Simulation summary

Task: estimate the PET-OMAD-S (machine-learned potential) result for LiAgClBr [No. 156] ((10-10) in-plane biaxial strain of +1%) (remark: without LO-TO splitting).
Answer: highest-frequency Γ mode without LO–TO splitting 274 cm-1

Task: estimate the B3LYP result for titanium orthosilicate [No. 9].
Answer: theoretical band gap E_g 5.99 eV

Task: estimate the MACE-MPA-0 (machine-learned potential) result for CoRh [No. 166].
Answer: volume per atom 13.0 Å³ per atom

Q: What does r2SCAN meta-GGA give for Cd6STe5 [No. 115]?
A: The heat of formation is -0.59 eV per atom.

Q: What does PET-OMAD-S (machine-learned potential) give for TaWGeSi3 [Amm2]?
A: The heat of formation is -0.36 eV per atom.

Q: What does r2SCAN+D3(BJ) give for WMo3S6Se2 [Cm] (+4.5% biaxial strain in the (100) plane)?
A: The volume per atom is 19.9 Å³ per atom.

Q: What does r2SCAN meta-GGA give for C3Si7 [No. 160]?
A: The DOS near E_F (about ±0.2 eV) is 0.157 states/eV per atom.

Task: estimate the DFT (PBEsol) result for NiFeW4B4 [No. 12] ((100) in-plane biaxial strain of +3%).
Answer: DOS near E_F (about ±0.2 eV) 0.410 states/eV per atom, energy relative to the unstrained structure 36.35 meV per atom and avg. in-plane stress (+ = tension) 18.36 GPa

Q: What does SCAN give for an ultrathin sheet of Pt2TiS2Se4 (uniaxial ε = -2% along the shortest lattice translation) (remark: doubtful)?
A: The ionisation energy is 5.66 eV.

Task: estimate the DFT (PBE) result for technetium mononitride [No. 194] ((0001) in-plane biaxial strain of +2.4%).
Answer: length of lattice vector a 2.874 angstrom, length of lattice vector c 5.547 angstrom, mass per unit volume 9.367 g/cm^3, average distance from each atom to its closest neighbor 2.162 angstrom, distance from technetium to the closest atom in its first coordination shell 2.162 angstrom and longest center-to-vertex distance in the Tc coordination polyhedron 2.162 angstrom

Q: What does PET-OMat-S (machine-learned potential) give for Al5InWO12 [P1] (-0.5% biaxial strain in the (001) plane)?
A: The energy relative to the unstrained structure is 0.421 meV per atom and the avg. in-plane stress (+ = tension) is -1.303 GPa.

Q: What does EAM (force field) give for palladium [No. 225]?
A: The Hill shear modulus is 49.37 GPa, the modulus of elasticity (Hill average) is 136.6 GPa, the C11 is 232.8 GPa, the C12 is 175.7 GPa, the C44 is 71.29 GPa and the Poisson's ratio (Voigt–Reuss–Hill average) is 0.383.
Measurements on it find a shear modulus of 43 GPa (polycrystal, 298 K, coarse-grained, ultrasonic), a Young's modulus of 113 GPa (polycrystal, 291 K, cast, static or longitudinal vibrations), a C11 of 227.1 GPa (fcc, 298 K), a C12 of 171 GPa (fcc, single crystal), a C44 of 71.2 GPa (single crystal) and a Poisson's ratio of 0.3893 (cubic, 298 K).

Task: estimate the PET-MAD-S 1.6 (machine-learned potential) result for Sr [Im-3m] (-0.8% biaxial strain in the (001) plane).
Answer: energy relative to the unstrained structure 0.089 meV per atom and avg. in-plane stress (+ = tension) -0.020 GPa

Task: estimate the PBE+D3(BJ) result for rock salt magnesium sulphide ((111) in-plane biaxial strain of +2.25%) (remark: without LO-TO splitting).
Answer: highest-frequency Γ mode without LO–TO splitting 233 cm-1
When unstrained MgS (Fm-3m) is measured, the highest zone-centre phonon is 240 cm⁻¹ (infrared spectroscopy).

Q: What does DFT (PBE) give for PtCuAl2 [P4/mmm]?
A: The softest optical mode frequency at q = 0 (negative if unstable) is 93.56 cm-1.

Q: What does DFT (PBEsol) give for NiFe2 [No. 12] ((001) in-plane biaxial strain of -0.5%)?
A: The DOS near E_F (about ±0.2 eV) is 0.963 states/eV per atom, the spin polarisation of the electronic states near the Fermi level is -7.22 %, the maximum local spin moment is 2.416 μB, the energy relative to the unstrained structure is 0.428 meV per atom and the avg. in-plane stress (+ = tension) is -1.190 GPa.

Q: What does DFT (PBE) give for SiGe [No. 187] (ε_[11-20] = +0.8%, uniaxial)?
A: The softest optical mode frequency at q = 0 (negative if unstable) is 50.22 cm-1.

Task: estimate the DFT (PBE) result for Mo2W2Ta [No. 8] (+1.12% [010]/[100] shear strain).
Answer: theoretical band gap E_g 0.00 eV

Q: What does DFT (PBEsol) give for NdNiPdAl3 [P63/mmc] (-0.5% biaxial strain in the (0001) plane)?
A: The volume per atom is 16.8 Å³ per atom.

Task: estimate the r2SCAN meta-GGA result for B2 RuTi ((110) in-plane biaxial strain of +0.8%).
Answer: volume per atom 14.6 Å³ per atom
Experimentally, unstrained RuTi (Pm-3m) has a volume of 14.47 Å³/atom (diffraction).

Q: What does HSE06@PBE give for an ultrathin sheet of ZnSnTe2 (-1.5% in-plane biaxial strain) (remark: doubtful)?
A: The electron affinity (EA) is 4.38 eV.

Task: estimate the DFT (PBEsol) result for AlSrS2F [No. 123].
Answer: C33 169.9 GPa and C44 56.24 GPa

Q: What does vdW-DF-C09 give for Ga3InB2N6 [P3m1] (remark: doubtful: it includes the strain energy of another functional's geometry)?
A: The heat of formation is -0.03 eV per atom.

Task: estimate the PBE+D3(BJ) result for In4S3Se3 [No. 10].
Answer: length of lattice vector a 6.720 angstrom, b-axis length 3.879 angstrom, length of lattice vector c 9.173 angstrom, mass per unit volume 5.502 g/cm^3, average distance from each atom to its closest neighbor 2.616 angstrom and angle β between the conventional lattice vectors a and c 90.31 °

Task: estimate the PW91 result for Al7Ni [No. 65].
Answer: DOS near E_F (about ±0.2 eV) 0.386 states/eV per atom

Task: estimate the r2SCAN+rVV10 result for Ni2Pt2Fe [No. 44] (remark: doubtful: it includes the strain energy of another functional's geometry).
Answer: heat of formation -0.14 eV per atom

Task: estimate the r2SCAN meta-GGA result for Li2CuFeO3 [P42/mnm].
Answer: maximum local spin moment 3.490 μB

Task: estimate the DFT (PBEsol) result for Cd2ZnN2 [I4/mmm] (+1.5% uniaxial strain along [110], other dimensions held).
Answer: theoretical band gap E_g 0.00 eV

Task: estimate the PBE+D3(BJ) result for SnIn4Au3 [No. 99].
Answer: mass per unit volume 11.06 g/cm^3, average distance from each atom to its closest neighbor 2.988 angstrom, length of lattice vector a 3.270 angstrom, length of lattice vector c 16.41 angstrom and average distance from the Au site to its first coordination shell 3.122 angstrom

Task: estimate the DFT (PBE) result for LiCsH4SO5 [No. 8].
Answer: length of lattice vector a 12.14 angstrom, b-axis length 5.749 angstrom, length of lattice vector c 4.792 angstrom, mass per unit volume 2.670 g/cm^3, average distance from each atom to its closest neighbor 1.438 angstrom and angle β between the conventional lattice vectors a and c 107.9 °
Measurements on LiCsH4SO5 (Cm) find a = 11.927, b = 5.67, c = 4.828 Å (diffraction structure determination, on the paper's own axes).

Task: estimate the DFT (PBEsol) result for VCu3SeS3 [No. 160] (+2.25% biaxial (0001) strain at constant perpendicular cell length).
Answer: theoretical band gap E_g 0.93 eV

Q: What does DFT-LDA give for AlInCu2O4 [No. 12] (ε_[010] = -0.8%, uniaxial)?
A: The volume per atom is 11.4 Å³ per atom.